antiperovskite Co4N, under 8 GPa by r²SCAN → net moment 1.33 μB/atom
PdPtFeTe6 in No. 149 by HSE → net moment 0.00 μB/atom
GdCoPb5 in P4/mmm by HSE → net moment 1.28 μB/atom
Ni7Sn in No. 225, under 4.5 GPa by SOGGA → net moment 0.30 μB/atom
CrGaF6 in No. 143 by PBEsol+U → net moment 0.38 μB/atom
AgCoI4 in C2 by SOGGA11 → net moment 0.00 μB/atom
CuMoO4 in No. 63, +2.4% axial strain along [100] at fixed cross-section by HLE16 → net moment 0.17 μB/atom
cubic perovskite SrFeO3 in No. 221, (001) plane strained biaxially by +2%, remaining dimensions unchanged by GGA-PBEsol → net moment 0.69 μB/atom; vs measured: unstrained SrFeO3 (Pm-3m): saturation moment per atom 0.7 μB (in a saturating field, 4 K, pulsed-field magnetization along [111])
Sr2Rh4NiP3 in No. 115, +2% (100) biaxial strain by vdW-DF2 → net moment 0.03 μB/atom
ErTi2Ga4 in No. 139, +0.5% (001) biaxial strain by GGA-PBEsol → net moment 0.37 μB/atom; vs measured: unstrained ErTi2Ga4 (I4/mmm): saturation moment per atom 1.286 μB (magnetisation)
Fe2Co3Pd4 in C2/m by GGA-PBEsol → net moment 1.38 μB/atom
BaSrCaFeS6 in P42/mmc by SOGGA → net moment 0.31 μB/atom
Ba4NiAsO8 in Cmmm by HSE → net moment 0.07 μB/atom
LuVF6 in No. 225 by r²SCAN → net moment 0.25 μB/atom
Mn3Fe2Pt in No. 156 by DFT-LDA (remark: not the ground state) → net moment 2.39 μB/atom
L12 TiCo3, uniaxially strained by +0.75% along [111] by PBEsol+SOC → net moment 0.62 μB/atom